Computed values

compound; space group; system; lab value; functional; remark; result
CHf2N2Ti; P3m1; -; -; DFT (PBEsol); -; energy of formation -1.60 eV/atom
B2 MgAg; Pm-3m; -; a = 3.31 Å (CsCl type, 298 K), density 6.042 g/cm³ (single crystal, 298 K); DFT (PBEsol); -; "lattice constant a 3.283 Å; density 6.202 g/cm³; mean distance to the nearest neighbour 2.843 Å; shortest distance from Ag to its first shell of neighbours 2.843 Å; longest distance from Ag to its first shell of neighbours 2.843 Å"
Hf3Be; P63/mmc; -; -; DFT (PBE); -; density of states within about 0.4 eV of the Fermi level 0.878 states/eV per atom
Ga2N3Y; I-4m2; -; -; DFT (PBEsol); -; energy of formation -0.79 eV/atom
B1 CdSe; -; -; CdSe (P63mc): density 5.66 g/cm³; DFT (PBEsol); -; "density 7.104 g/cm³; mean distance to the nearest neighbour 2.818 Å; lattice constant a 5.635 Å; shortest distance from Cd to another atom 2.818 Å"
CSi7; P-4m2; -; -; PET-OMAD-S (machine-learned potential); -; "shear modulus (Hill average) 59.12 GPa; Young's modulus (Hill average) 149.3 GPa; elastic constant C11 189.2 GPa; elastic constant C12 51.18 GPa; elastic constant C13 72.39 GPa; elastic constant C33 174.5 GPa"
LaZn; Pm-3m; (110) in-plane biaxial strain of -1%; -; DFT (PBEsol); -; "density 6.849 g/cm³; mean distance to the nearest neighbour 3.163 Å; shortest distance from Zn to its first shell of neighbours 3.163 Å; longest distance from Zn to its first shell of neighbours 3.198 Å; strain normal to the (110) plane 0.634 %"
MgZnO2; P3m1; +4.5% uniaxial strain along [0001]; -; DFT (PBEsol); -; "lowest optical phonon at the zone centre (negative if imaginary) 124.6 cm⁻¹; mean lattice thermal conductivity at 300 K 41.07 W/(m K); lattice thermal conductivity across the c axis at 300 K 46.09 W/(m K); lattice thermal conductivity along the c axis at 300 K 31.02 W/(m K); mean lattice thermal conductivity at 300 K with a single isotope of each element 44.39 W/(m K)"
wolframite-type O4ScTa; -; -; -; DFT (PBEsol); -; mean distance from the Sc site to its 8 nearest neighbours 2.385 Å
Ge2TaTi; P4mm; -; -; PET-MAD-S 1.6 (machine-learned potential); -; lowest optical phonon at the zone centre (negative if imaginary) 112.6 cm⁻¹
GaInN2; P-4m2; -; -; SevenNet-0 (machine-learned potential); -; volume 13.8 Å³/atom
CMoSTa; P3m1; -; -; DFT (r2SCAN); -; energy of formation -0.44 eV/atom
hexagonal Ag2O; P-3m1; -; -; DFT (PBE); -; "density of states within about 0.2 eV of the Fermi level 0.627 states/eV per atom; mean Fermi velocity 3.816 10⁵ m/s"
CdSe2Zn; P-4m2; -; -; DFT (LDA); -; mean electron mass 0.07 m_e
monoclinic Ga2S3; Cc; -; band gap 3.05 eV (monoclinic, single crystal, 300 K, thermoreflectance); GLLB-SC; -; computed band gap 3.42 eV
cubic BaF2; Fm-3m; -; band gap 10.59 eV; DFT (LDA); -; computed band gap 6.81 eV
Mg2N2Sr; P-3m1; (0001) in-plane biaxial strain of -0.8%; -; DFT (r2SCAN); -; "hole mass (harmonic mean over directions) 0.555 m_e; energy relative to the unstrained cell 1.432 meV/atom; mean in-plane stress, positive in tension -1.897 GPa"
Ag3Ni; P-6m2; -; -; DFT (PBEsol); doubtful; net moment 0.02 μB/atom
BeSe2Zn; R3m; (0001) in-plane biaxial strain of +0.5%; -; DFT (PBEsol); -; computed band gap 2.22 eV
AgLaSb2; P4/nmm; under 8 GPa; -; PET-OMAD-S (machine-learned potential); -; volume 23.0 Å³/atom
diamond-cubic Ge; -; -; linear thermal expansion coefficient 5.8 10⁻⁶/K (p-type), Grüneisen parameter 0.8 (298 K); DFT (PBE); doubtful; "mean linear thermal expansion coefficient at 300 K 7.183 10⁻⁶/K; mean Grüneisen parameter at 300 K 0.794"
CGe; R-3m; (0001) in-plane biaxial strain of -2.4%; -; PBE+D3(BJ); doubtful: the gap is so narrow that the bands may be crossed or inverted; computed smallest direct gap 2.003 eV
B2 AlCo; Pm-3m; (001) in-plane biaxial strain of -1.5%; -; EAM (force field); -; volume 13.4 Å³/atom
w-BN; P63mc; -1.2% biaxial strain in the (10-10) plane; unstrained BN (wurtzite, P63mc): bulk modulus 390 GPa (angle-dispersive XRD); DFT (PBEsol); -; bulk modulus 417 GPa
CdAs2; I4122; -; -; WC; -; computed smallest direct gap 0.803 eV
CHfOZr; P4/mmm; -; -; DFT (PBE); -; lowest optical phonon at the zone centre (negative if imaginary) 157.2 cm⁻¹
C; R-3m; -; C (Fd-3m): volume 5.67 Å³/atom (323 K, diffraction); rev-vdW-DF2; -; volume 9.0 Å³/atom
C2WZr; P-6m2; -; -; DFT (r2SCAN); -; "resistivity times mean free path, ρλ (in the basal plane) 37.88 10⁻¹⁶ Ω m²; resistivity times mean free path, ρλ (along c) 16.74 10⁻¹⁶ Ω m²; Poisson's ratio (Hill average) 0.281; longitudinal speed of sound in a polycrystal 6.838 km/s; transverse speed of sound in a polycrystal 3.776 km/s; elastic Debye temperature 556.7 K"
Cl4KRb3; Pm-3m; -; -; PET-OMAD-S (machine-learned potential); -; volume 34.0 Å³/atom
zinc blende SeZn; -; (001) in-plane biaxial strain of +1.6%; unstrained SeZn (cubic, F-43m): band gap 2.6 eV; HSE06@PBE; -; computed band gap 2.22 eV
rock salt ClLi; -; -; band gap 9.33 eV; HSE06@PBE; -; computed band gap 7.76 eV
BInPSb; R3m; -; -; HSE06@PBE; -; computed smallest direct gap 1.336 eV